Computed values

Compound & Symmetry & Case & Functional & Remark & Result & experiment \\
\hline
intermetallic Ce$_2$Ni$_5$Cu$_5$ & Pmmm & (001) slab & r²SCAN & - & r²SCAN adsorption energy of O -2.49 eV; r²SCAN adsorption energy of C 1.93 eV; E$_{ads}$(C) − E$_{ads}$(O) (r2SCAN) 4.423 eV & - \\
silver platinum oxide AgPtO$_2$ & P2/m & (101) slab & r²SCAN & - & surface energy σ 1.16 J/m² & - \\
Bi7Cu16CrO32 & C2 & - & r2SCAN+U & - & crystal density 7.93 g/cm3; energy relative to the most stable decomposition products 67 meV/atom & - \\
cadmium beryllium sulfide CdBeS$_2$ & I$\bar{4}$2d & (110) slab & r2SCAN+rVV10 & - & surface energy σ 0.69 J/m² & - \\
K$_2$GeTe$_4$ & P2$_1$/c & - & r²SCAN & - & crystal density 4.08 g/cm3; energy relative to the most stable decomposition products -7 meV/atom; E$_{coh}$ per atom 2.77 eV/atom & K2GeTe4 (monoclinic): density 4.19 g/cm³ (X-ray density from lattice parameters) \\
intermetallic BaMg$_5$Tl$_2$ & Immm & - & r²SCAN & - & ΔH$_f$ -0.21 eV/atom & - \\
praseodymium nickel antimonide Pr$_5$NiSb$_2$ & Pbam & - & r2SCAN+rVV10 & - & G-modulus 30 GPa; E-modulus 78 GPa & - \\
Ti$_2$Si$_2$O$_7$ & C2/m & (110) slab & r²SCAN & - & surface energy σ 0.75 J/m² & - \\
ZrTi7O16 & P1 & (012) surface & r²SCAN & - & surface energy σ 1.03 J/m² & - \\
Ti$_3$GeO$_8$ & P2/m & - & r²SCAN & - & crystal density 4.70 g/cm3; energy relative to the most stable decomposition products 15 meV/atom; E$_{coh}$ per atom 6.32 eV/atom & - \\
thorium carbide Th$_2$C & R$\bar{3}$m & - & r2SCAN+rVV10 & - & largest site-resolved magnetic moment 0.04 Bohr magnetons; spontaneous magnetization 0.02 T; absolute DOS spin polarization at E$_F$ 9 % & - \\
lithium copper arsenide Li$_2$CuAs & P6$_3$/mmc & (11$\bar{2}$0) slab & RPBE & - & ΔE_N (RPBE) 1.71 eV & - \\
orthorhombic ZnGeN2 & Pna21 & (010) surface, atoms: as cut & band alignment in G0W0 (on r2SCAN's bands) & - & G0W0 ionization potential 7.15 eV; electron affinity χ at the G_0W_0 level 3.65 eV & - \\
ThTc2Si2 & I4/mmm & (001) surface & RPBE & on (001), next to Si and Th & RPBE energy barrier for dissociative chemisorption of H$_2$(g) 0.58 eV; transition-state energy E$_{TS}$ for dissociative adsorption of H$_2$ with the RPBE functional 0.58 eV; DFT-RPBE energy of side-by-side H$_2$ dissociation products 0.40 eV & - \\
Tm$_2$(CN$_2$)$_3$ & C2/m & - & r²SCAN & - & G-modulus 52 GPa; E-modulus 136 GPa & - \\
silver nickel tantalum oxide AgNi$_7$Ta$_{16}$O$_{48}$ & P$\bar{1}$ & - & r2SCAN+U & - & ΔH$_f$ -2.75 eV/atom & - \\
Co & Fm$\bar{3}$m & (111) slab & r²SCAN & - & r2SCAN molecular adsorption energy of H$_2$O -0.33 eV & - \\
Sc5CN4 & I4/m & - & r²SCAN & - & atomic volume 11.7 A^3/atom & - \\
SrSiO$_3$ & Pm$\bar{3}$m & - & HSE06 & - & calculated direct gap E$_g$^dir 5.41 eV & - \\
dolomite-type MgSn(BO$_3$)$_2$ & - & - & HSE06 & - & calculated E$_g$ 5.92 eV & - \\
chromium vanadium oxide Cr$_3$VO$_6$ & R3 & - & r2SCAN+U & - & ΔH$_f$ -2.40 eV/atom & - \\
high-temperature tetragonal NbO(PO$_4$) & - & - & HSE06 & - & ΔH$_f$ -2.58 eV/atom & - \\
wurtzite-stannite Cu$_2$MnGeSe$_4$ & - & - & r²SCAN & - & crystal density 5.31 g/cm3; energy relative to the most stable decomposition products 12 meV/atom; E$_{coh}$ per atom 3.58 eV/atom & density 5.29 g/cm³ (orthorhombic, calculated from lattice parameters) \\
Zr$_4$TiSiSb$_2$ & I4/mcm & (100) slab & PBEsol & - & surface energy σ 1.63 J/m² & - \\
hafnium telluride HfTe$_4$ & P2$_1$/m & - & r²SCAN & - & G-modulus 13 GPa; E-modulus 30 GPa & - \\
potassium vanadium oxide K$_3$V$_3$O$_8$ & P$\bar{3}$m1 & - & r2SCAN+rVV10 & - & largest site-resolved magnetic moment 1.39 Bohr magnetons; spontaneous magnetization 0.00 T & - \\
alpha-Mg$_2$GeO$_4$ & - & - & DD-r2SCANH with spin-orbit coupling & - & calculated E$_g$ 7.41 eV & Mg2GeO4 (spinel, Fd-3m): optical gap 5.1 eV (film, spectroscopic ellipsometry) \\
HfBr2F2 & P4/mmm & - & HSE06+D3 & - & atomic volume 29.6 A^3/atom & - \\
Zn$_3$SeS$_2$ & Cc & - & r²SCAN & - & bulk modulus B 74 GPa & - \\
ScAlO3 perovskite & Pnma & - & first-order quasi-harmonic phonons in HSE06 (with r2SCAN's k-mesh correction) & - & HSE06 volume at 300 K including vibrational effects 9.36 A^3/atom; fraction of the positive contribution to thermal expansion canceled by modes with negative Grüneisen parameters at 300 K (HSE06) 0.00 % & volume 9.30 Å³/atom (diffraction) \\
tantalum germanide TaGe & Pnma & (001) slab & r²SCAN & - & surface energy σ 1.12 J/m² & - \\
zinc aluminum telluride Zn$_3$Al$_2$Te$_6$ & C2 & (21$\bar{1}$) slab & r2SCAN+rVV10 & - & surface energy σ 0.51 J/m² & - \\